Within SevenNet-0 (machine-learned potential), monoclinic In₃Ga₂AlSb₆ (Pm) is found to have a bulk modulus of 39 GPa.
Within PBE, tetragonal ZnAlGaSe₄ (I4̄) is found to have a bulk modulus of 37 GPa.
trigonal SrBi₂O₆ (P3̄1m) was studied in PBEsol, where its bulk modulus equals 79 GPa.
orthorhombic YAl₄ (Imma) was studied in PET-OMat-S (machine-learned potential), where its bulk modulus equals 74 GPa.
rock-salt PbSe (Fm-3m) was studied in MACE-MPA-0 (machine-learned potential), where its bulk modulus equals 44 GPa. In experiments on it, the bulk modulus is 54.1 GPa.
Within PBE, monoclinic ordered YTa₀.₅Nb₀.₅O₄ (C2) is found to have a bulk modulus of 142 GPa.
orthorhombic CoNiAl₂ (Cmcm) was studied in MACE-MPA-0 (machine-learned potential), where its bulk modulus equals 177 GPa.
Within PET-OMat-S (machine-learned potential), monoclinic NiAuAg₆In₄ (Cm) is found to have a bulk modulus of 78 GPa.